With PBE+D3(BJ)-ATM, we obtain for rock-salt TiN (space group Fm-3m, no. 225) (+1.5% biaxial strain in the (001) plane, other dimensions held) (remark: without LO-TO splitting) a top optical phonon of 527 cm-1. Calculations on Rb2MgC2O6 (space group R-3m, no. 166) with MACE-MPA-0 (machine-learned potential) yield a shear modulus (Hill average) of 24.26 GPa, a Young's modulus (Hill average) of 63.01 GPa, a Poisson's ratio (Hill average) of 0.298, a longitudinal speed of sound in a polycrystal of 4.975 km/s, a transverse speed of sound in a polycrystal of 2.666 km/s and an elastic Debye temperature of 368.3 K. Calculations on tetragonal NiZn with GGA-PBEsol yield a density of 8.971 g/cm³, a mean distance to the nearest neighbour of 2.482 Å, a lattice constant a of 2.669 Å, a lattice constant c of 3.225 Å and a mean distance from the Ni site to its 12 nearest neighbours of 2.544 Å. Experimentally, NiZn (P4/mmm) has a = 3.87 Å (L1_0, face-centred tetragonal cell). With PBE+D3(BJ), we obtain for ZrGeS3Se (space group P3m1) a density of 4.435 g/cm³, a mean distance to the nearest neighbour of 2.513 Å, a lattice constant a of 3.545 Å, a lattice constant c of 11.66 Å and a mean distance from the Zr site to its 6 nearest neighbours of 2.594 Å. With GGA-PBEsol, we obtain for ordered Sn0.2Ge0.1Si0.7 (space group R3m, no. 160) (-3% biaxial strain in the (0001) plane) a density of states within about 0.2 eV of the Fermi level of 0.129 states/eV per atom, an energy relative to the unstrained cell of 21.12 meV/atom and a mean in-plane stress, positive in tension of -4.793 GPa. With vdW-DF-cx, we obtain for CoAg2Al5 (space group P-3m1, no. 164) (+1.6% uniaxial strain along [0001]) a density of states within about 0.2 eV of the Fermi level of 0.442 states/eV per atom, a spin polarisation near the Fermi level of -3.72 % and a largest spin moment on one atom of 0.539 μB. With GGA-PBE, we obtain for orthorhombic NiGe a volume of 14 Å³/atom. In experiments on NiGe (Pnma), the volume is 13.40 Å³/atom (diffraction). Calculations on NiAl2 (space group P-3m1, no. 164) (-0.8% uniaxial strain along [0001]) with optB88-vdW yield a density of states within about 0.2 eV of the Fermi level of 0.407 states/eV per atom. With HSE, we obtain for a sheet of VOBr (+0.75% biaxial strain in its plane) a net moment of 0.7 μB/atom. Calculations on SnNbO3 (space group Pm-3m, no. 221) with MACE-MPA-0 (machine-learned potential) (remark: without LO-TO splitting) yield a top optical phonon of 377 cm-1. With GGA-PBE, we obtain for delta-NbN an elastic constant C44 of 74.14 GPa. Experiment gives it a C44 of 117 GPa (295 K, neutron scattering). Calculations on Pb3Ge5 (space group P3m1, no. 156) with GGA-PBE yield an energy of formation of 0.2 eV/atom. With HSE06@PBE, we obtain for LuTaO4 (space group P2/c) (+1.5% uniaxial strain along [100]) a calculated smallest direct gap of 6.376 eV. With GGA-PBE, we obtain for SnCSi6 (space group R3m) a calculated band gap of 0.0 eV. With GGA-PBE, we obtain for PdNiSi (space group P-62m, no. 189) an energy of formation of -0.6 eV/atom. With LDA, we obtain for GaAlNP (space group P3m1) (+2% uniaxial strain along [0001]) a lowest optical phonon at the zone centre (negative if imaginary) of 123.0 cm⁻¹. With PET-MAD-S 1.6 (machine-learned potential), we obtain for ordered Hf0.8Ti0.2N (space group I4/mmm, no. 139) a lowest optical phonon at the zone centre (negative if imaginary) of 70.03 cm⁻¹. With PET-MAD-S 1.6 (machine-learned potential), we obtain for ordered In0.5Ga0.5N (space group P3m1, no. 156) (at 2 GPa) a volume of 13 Å³/atom. With PBE0@PBE, we obtain for Mg2CdPAs (space group P3m1, no. 156) (+2.4% biaxial strain in the (0001) plane, other dimensions held) a calculated band gap of 1.3 eV. Calculations on Ta2TiMoS8 (space group Pmm2, no. 25) with rev-vdW-DF2 yield a calculated band gap of 0.0 eV. Calculations on ordered Ga0.5Al1.5O3 (space group Cm, no. 8) (-1.5% biaxial strain in the (001) plane) with GGA-PBEsol (remark: doubtful) yield a hole mass (harmonic mean over directions) of 2.857 m_e. Calculations on B2NP (space group P-6m2, no. 187) with GFN1-xTB (tight binding) (remark: doubtful) yield a mean electron mass of 0.20 m_e. Calculations on HfTi2VO8 (space group Cmmm, no. 65) with r²SCAN yield a calculated band gap of 0.0 eV. With LDA, we obtain for Ga3Al3AsP5 (space group P1) (at 1.5 GPa) a mean electron mass of 0.40 m_e. With r²SCAN, we obtain for Ag2S (space group Cmcm, no. 63) (started as Cmcm) a lattice constant a of 4.744 Å, a lattice constant b of 6.989 Å, a lattice constant c of 7.397 Å, a density of 6.711 g/cm³, a mean distance to the nearest neighbour of 2.443 Å and a shortest distance from Ag to another atom of 2.414 Å. Measurements on Ag2S (acanthite, P21/c) find a density of 7.2 g/cm³ (printed as specific gravity). With LDA (VWN)+SOC, we obtain for yuanjiangite (AuSn) (at 2 GPa) a density of states within about 0.2 eV of the Fermi level of 0.314 states/eV per atom and a mean Fermi velocity of 11.00 10⁵ m/s. With MACE-MPA-0 (machine-learned potential), we obtain for V3PdCd8 (space group P4/mmm, no. 123) (remark: not the ground state) a lowest optical phonon at the zone centre (negative if imaginary) of 47.19 cm⁻¹. Calculations on Co7PtPd6 (space group P4/mmm, no. 123) (at 16 GPa) with r²SCAN yield a net moment of 1.2 μB/atom. With r²SCAN, we obtain for ordered Mg0.25Zn0.75O (space group Pc, no. 7) a calculated band gap of 1.9 eV. Experimentally, Mg0.25Zn0.75O (alloy, P63mc) has a band gap of 3.83 eV (film, optical absorption). Calculations on GaAl2As3 (space group I-4m2, no. 119) (-1% uniaxial strain along [001]) with GFN1-xTB (tight binding) (remark: without LO-TO splitting) yield a top optical phonon of 351 cm-1. Calculations on W2IrAg (space group Pmm2, no. 25) (at 3 GPa) with optB86b-vdW yield a calculated band gap of 0.0 eV. Calculations on an atomically thin sheet of ordered Bi2Se0.5Te2.5 (-1% uniaxial strain along a shortest lattice vector) with GGA-PBE yield a lattice constant a of 4.335 Å, a lattice constant b of 7.606 Å, a mean distance to the nearest neighbour of 3.050 Å, a height between the outermost atoms of 7.668 Å, a shortest distance from Se to its first shell of neighbours of 2.876 Å and a longest distance from Se to its first shell of neighbours of 2.907 Å.